DFT results

monoclinic AlCdLiTe3 (No. 8) by PBEsol -> lowest Γ-point phonon frequency excluding acoustic modes (imaginary reported as negative) 35.55 1/cm, average high-frequency dielectric constant 7.065, polarization-averaged long-wavelength refractive index 2.658
Mg2GeO4 (Imma), -1% uniaxial strain along [001] by PBEsol (remark: without LO-TO splitting) -> highest Γ-point phonon frequency 775 1/cm [experiment: unstrained Mg2GeO4 (Fd-3m): highest zone-centre phonon = 777 cm⁻¹ (powder, Raman)]